First-principles data

BeMnO2 (space group I-42d); r2SCAN+U; volume per atom: 9 Å³ per atom
CuAu-I ordered GaInAs₂, temperature: 300; DFT-HSE06; HSE06 BTE lattice thermal conductivity κL in the best-conducting direction at 300 K: 22.62 W/(m·K); average lattice thermal conductivity without isotope scattering at 300 K from the Boltzmann transport equation using HSE06: 21.64 W/(m·K); 4ph share of the total scattering rate of heat-carrying phonons at 300 K (HSE06 phonon BTE): 11.0 %; phonon mean free path at which the normalized cumulative κL reaches 0.5 (BTE with HSE06, T = 300 K): 225.0 nm; κL along a at 300 K (HSE06, BTE): 22.62 W/(m·K); lattice thermal conductivity along the b axis at 300 K from the Boltzmann transport equation with HSE06: 22.62 W/(m·K) [measured: In0.5Ga0.5As (alloy, F-43m): thermal conductivity = 0.05 W/(cm K) (polycrystal, lattice part, minimum of the alloy series)]
GeTe (germanium telluride) (space group P6₃mc, No. 186); r2SCAN+rVV10; calculated min. direct gap: 1.12 eV
Be₂SeS (space group Pmn2₁, No. 31); r2SCAN+rVV10; compression modulus: 90 GPa
Hf₆Te₂S (space group P-3m1, No. 164); anisotropic Eliashberg theory in r2SCAN; Tc (anisotropic Eliashberg, r2SCAN): 0.0 K
VLa₂LiO₆ (space group P2₁/c, No. 14); DFT-HSE06; calculated bandgap: 3.3 eV
Mg₂La₈P₃S₆ (space group P2/m, No. 10); r2SCAN+rVV10; spectral width of the transparent region above the lowest plasmon frequency: 0.00 eV; width of the energy window where the principal components of Re ε differ in sign: 0.00 eV; chroma: 23; CIELAB lightness: 42; redness (a*): 16; b* color value (+ yellow, − blue): -16
Ga₂NiCa (space group Cmcm, No. 63); r2SCAN+rVV10; density: 5.59 g/cm^3; E_compound − E_competing phases: 5 meV per atom; energy of cohesion: 3.83 eV/atom; DOS at EF: 0.44 per eV per atom
GaRhO3 (space group P63/mmc); DFT-r2SCAN; volume per atom: 10 Å³ per atom
Sn2SeS (space group Pmc21), (001) surface; r2SCAN+rVV10; E_surf: 0.3 J/m2
Ta₃C₂H (space group R3m, No. 160); r2SCAN with spin-orbit coupling; average spin splitting at the Fermi level (r2SCAN): 60 meV
ZnCuSe₂ (space group R3m, No. 160); DFT-r2SCAN; ΔHf: -0.5 eV/atom
Ni₂SiO₆ (space group P-31m, No. 162); DFT-r2SCAN; volume per atom: 8 Å³ per atom
MgS (space group F-43m), temperature: 300, mass of: Mg, mass: 65.4; Boltzmann equation in r2SCAN, with Mg's mass set to 65.4; relative coherence contribution to the lattice thermal conductivity at 300 K (BTE, r2SCAN, one element's mass changed): 0.54 %; four-phonon scattering fraction for heat-carrying modes at 300 K from the Boltzmann transport equation with r2SCAN and an altered atomic mass for one element: 13.2 %; mean free path above which phonons carry half of the heat at 300 K (Boltzmann transport equation, r²SCAN, altered mass for one element): 174.7 nm; r2SCAN phonon thermal conductivity in the a direction at 300 K from Boltzmann transport theory with one element's mass artificially altered: 30.77 W/(m·K); b-axis lattice thermal conductivity at 300 K (BTE, r2SCAN) with the atomic mass of one element changed: 30.77 W/(m·K); lattice thermal conductivity along the c axis at 300 K (BTE, r2SCAN, one element's mass modified): 30.77 W/(m·K)
WTa (space group Fd-3m, No. 227); Eliashberg theory (on r2SCAN's linear response, with PBEsol's spin-orbit correction); product λ⟨ω²⟩ of EPC constant and mean square phonon frequency in r2SCAN, with any SOC correction: 121 meV²; logarithmic average phonon frequency ω_log: 14.9 meV
half-Heusler titanium nickel tin(111) surface, NM calculation; DFT-r2SCAN; E_surf: 1.9 J/m2
MoWSeS₃ (space group P3m1, No. 156); DFT-HSE06; calculated bandgap: 1.1 eV
LiCaPO₄ (lithium calcium phosphate) (space group P31c, No. 159), (10-11) face, alt. termination; DFT-r2SCAN; E_surf: 0.9 J/m2
AlLi₂BTe₄ (space group I-4, No. 82); B3LYP; static dielectric constant ε0: 8
AlGaO₃ (space group R-3, No. 148); HISS; band gap calculated with HISS: 7.26 eV; calculated difference between the lowest direct and fundamental band gaps (E_dir − Eg) in HISS: 0.14 eV [measured: AlGaO3 (alloy, R-3c): band gap = 6.45 eV (film, XPS energy-loss onset)]
Cd₂PI (space group P4₁2₁2, No. 92); DFT-HSE06; calculated bandgap: 2.1 eV
YSb3Se6 (space group P21/m), (10-2) surface; DFT-r2SCAN; E_surf: 0.1 J/m2
NiCu4Zn4 (space group I4/mmm), spin-orbit: if heavy; phonons alone in r2SCAN, at 300 K; ρph(300 K) from r2SCAN with any SOC correction: 4.98 μΩ·cm; r2SCAN electron mean free path at 300 K, including any spin-orbit correction: 15.6 nm
Zr₄O₅N₂ (space group Cc, No. 9), temperature: 300; DFT-r2SCAN; highest principal lattice thermal conductivity (LTC) at 300 K from an r2SCAN phonon BTE calculation: 4.71 W/(m·K); r2SCAN-BTE orientationally averaged lattice thermal conductivity at 300 K in the isotopically pure limit: 4.12 W/(m·K); Γ_4ph/Γ_total of heat-carrying phonons at 300 K (r2SCAN, BTE): 12.9 %; cutoff MFP giving half of the total lattice thermal conductivity at 300 K by the BTE with the r2SCAN meta-GGA: 57.8 nm; BTE-calculated LTC along the a axis at 300 K using r2SCAN: 4.44 W/(m·K); κL along b at 300 K (r2SCAN, phonon BTE): 3.85 W/(m·K)